DFT results

Cs₂RbIrF₆ [No. 87] by HSE06 => calculated smallest direct gap 4.747 eV
L12 TiPd₃ [No. 221] by HSE12s (remark: doubtful: the average over energy may be far from the value at the Fermi level itself, and can even change the other way) => density of states within about 0.4 eV of the Fermi energy 0.549 states/eV per atom
MnCo₂Al [No. 123] by PBEsol => mean atomic volume 11.1 Å^3/atom
WTiCSi [No. 160] by PBEsol => mean atomic volume 12.8 Å^3/atom
AsS [No. 15], at p = 3 GPa by B3PW91 => calculated band-gap energy 2.31 eV; vs expt.: AsS (realgar, P21/c) at ambient pressure: band gap = 2.5 eV
NaNCO [No. 160], at p = 12 GPa by LDA => average ε∞ 2.473, mean long-wavelength refractive index 1.573, refractive index difference ne − no 0.277, minimum optical phonon frequency ω_min at the Γ point (imaginary modes negative) 189.7 1/cm; vs expt.: NaNCO (F5_1 type, R3m) at ambient pressure: refractive index = 1.389 (at 589 nm, in the basal plane)
C₁₄H₈N₂Se₃ [No. 29], at p = 2 GPa by r2SCAN+D3(BJ) => mean atomic volume 10.8 Å^3/atom; vs expt.: C14H8N2Se3 (Pca21) at ambient pressure: volume = 12.67 Å³/atom (296 K, diffraction)
SmS₂ [No. 14] by PBEsol => mean atomic volume 20.3 Å^3/atom
Sn₃Si₅C₈ [No. 156], at p = 1.5 GPa by rev-vdW-DF2 => mean atomic volume 13.0 Å^3/atom
Ti₃Cu₅ [No. 123] by SevenNet-l3i5 (machine-learned potential) => formation energy -0.11 eV/atom
MoNi₉As₂ [No. 123], +3.6% (110) biaxial strain, out-of-plane dimension fixed by r2SCAN => mean nearest-neighbour distance 2.516 angstrom, minimum first-shell distance around Ni 2.515 angstrom, maximum distance from Ni to its first-shell neighbors 2.713 angstrom
In₄Ga₂Sb₃As₃ [No. 115] by r2SCAN => elastic stiffness c44 35.57 GPa, Poisson's ratio (Voigt–Reuss–Hill average) 0.275, Vickers hardness predicted by an empirical model 4.228 GPa, longitudinal acoustic velocity (polycrystalline average) 4.037 km/s, transverse acoustic velocity vT in polycrystalline form 2.250 km/s, elastic-constant Debye temperature TD 240.7 K